Simulation summary

- CsZnInCl6 (space group P312): PET-OMAD-S (machine-learned potential) volume 30.9 Å³/atom
- trigonal strontium aluminosilicate (space group P3̄, no. 147): WC computed smallest direct gap 5.071 eV
- chalcopyrite CGSe, biaxial ε∥ = +1.5%, (110) plane: r2SCAN meta-GGA lattice constant a 5.621 Å, lattice constant c 11.27 Å, density 5.436 g/cm³, mean distance to the nearest neighbour 2.424 Å, shortest distance from Se to its first shell of neighbours 2.419 Å, longest distance from Se to its first shell of neighbours 2.453 Å; vs lab value: unstrained CuGaSe2 (I-42d): a = 5.618 Å; unstrained CuGaSe2 (chalcopyrite, I-42d): density 5.56 g/cm³
- Na2Ga2OSe3 (space group C2), -0.5% uniaxial strain along [010]: r2SCAN meta-GGA longest distance from Se to its first shell of neighbours 2.427 Å, mean transverse strain 0.213 %
- orthorhombic Li₂MgBr₄ (space group Cmmm, no. 65): r2SCAN+D3(BJ)-ATM mean electronic relative permittivity 3.201, long-wavelength refractive index (mean over directions) 1.789
- monoclinic Hg₆Se₂Te₃S (space group C2, no. 5): DFT (PBEsol) (remark: without LO-TO splitting) top optical phonon 270 cm-1
- triclinic ordered ZnTe₀.₅S₀.₅ (space group P1, no. 1): rVV10 computed band gap 0.85 eV; vs lab value: ZnTe0.5S0.5 (alloy): band gap 2.36 eV
- InAl3AsSb3 (space group P3m1): r2SCAN meta-GGA density 4.537 g/cm³, mean distance to the nearest neighbour 2.621 Å, lattice constant a 4.333 Å, lattice constant c 14.32 Å, mean distance from the Al site to its 4 nearest neighbours 2.634 Å
- tetragonal Fr₂MnI₂Cl₄ (space group I4/mmm, no. 139), +1% biaxial strain in (001), no Poisson relaxation: HSE06 hybrid DFT largest spin moment on one atom 3.737 μB, energy relative to the unstrained cell -37.77 meV/atom, mean in-plane stress, positive in tension 0.280 GPa
- monoclinic Li₂ZnThTe₄ (space group P2/m, no. 10): r2SCAN meta-GGA hole mass (harmonic mean over directions) 0.501 m_e
- tetragonal ScTiPd₂ (space group P4/mmm, no. 123): PET-OMat-S (machine-learned potential) elastic constant C44 43.36 GPa, Poisson's ratio (Hill average) 0.382, longitudinal speed of sound in a polycrystal 4.690 km/s, transverse speed of sound in a polycrystal 2.049 km/s, elastic Debye temperature 266.7 K
- trigonal RbAgSnCl₆ (space group P312, no. 149): r2SCAN meta-GGA lowest optical phonon at the zone centre (negative if imaginary) 18.27 cm⁻¹
- rhombohedral ordered InP₀.₂₅Sb₀.₇₅ (space group R3m, no. 160): HSE06 hybrid DFT energy of formation -0.21 eV/atom
- Pt2Cu5Ni (space group I4/mmm), +2% biaxial strain in the (100) plane: HSEsol volume 12.5 Å³/atom
- tetragonal MoPt₂Ag (space group P4/mmm, no. 123): SevenNet-l3i5 (machine-learned potential) volume 16.3 Å³/atom
- Na2CdSiSe2Te2 (space group C2): r2SCAN meta-GGA hole mass (harmonic mean over directions) 1.033 m_e
- monoclinic Cs₂NaRhI₄Br₂ (space group C2/m, no. 12): r2SCAN meta-GGA energy of formation -1.38 eV/atom
- rhombohedral Bi₃AlS₆ (space group R3m, no. 160): DFT-LDA computed smallest direct gap 0.922 eV
- trigonal YHf₂N₃ (space group P3̄m1, no. 164), ε_[0001] = +1%, uniaxial: HSE06 hybrid DFT lowest optical phonon at the zone centre (negative if imaginary) 101.9 cm⁻¹
- rhombohedral La₃Au₃BiSbPH₃ (space group R3, no. 146): DFT (PBEsol) transverse speed of sound in a polycrystal 2.080 km/s, elastic Debye temperature 256.1 K
- Ba2SrIn (space group P4/mmm): DFT (PBEsol) bulk modulus 14 GPa
- rhombohedral ordered Mg₀.₂Zn₀.₈Se₀.₆Te₀.₄ (space group R3m, no. 160), biaxial ε∥ = +2%, (0001) plane: HSE06 hybrid DFT lowest optical phonon at the zone centre (negative if imaginary) 29.85 cm⁻¹
- MgCdSe2 (space group Cm): HSE06 hybrid DFT computed band gap 2.46 eV
- HfPdAgZn (space group F-43m): PET-OMAD-S (machine-learned potential) bulk modulus 139 GPa
- rhombohedral NaLi₄NBr₂ (space group R3̄m, no. 166): PBE0-1/3 bulk modulus 35 GPa
- cubic K₂SrOsO₆ (space group Fm3̄m, no. 225): DFT (PBEsol) volume 15.7 Å³/atom
- hexagonal VTiGe (space group P6̄2m, no. 189): MACE-MPA-0 (machine-learned potential) shear modulus (Hill average) 68.96 GPa, Young's modulus (Hill average) 180.3 GPa, elastic constant C11 232.3 GPa, elastic constant C12 122.0 GPa, elastic constant C13 116.9 GPa, elastic constant C33 226.3 GPa
- trigonal YPd₂CuGa₂ (space group P3̄m1, no. 164): DFT-LDA computed band gap 0.00 eV
- cubic CaSnF₆ (space group Fm3̄m, no. 225), 4 GPa: DFT-LDA mean electronic relative permittivity 1.947, long-wavelength refractive index (mean over directions) 1.395, birefringence (extraordinary less ordinary index) 0.000
- rhombohedral Mg₃Ga₂O₆ (space group R3m, no. 160), biaxial ε∥ = -0.8%, (0001) plane: DFT-LDA computed band gap 2.71 eV
- cubic Al₃Y (space group Pm3̄m, no. 221), using the Mg₃Y cell parameters: HSE12 (remark: without LO-TO splitting) top optical phonon 176 cm-1
- triclinic ordered RbSbS₀.₅Se₁.₅ (space group P1, no. 1): DFT (PBEsol) elastic Debye temperature 127.3 K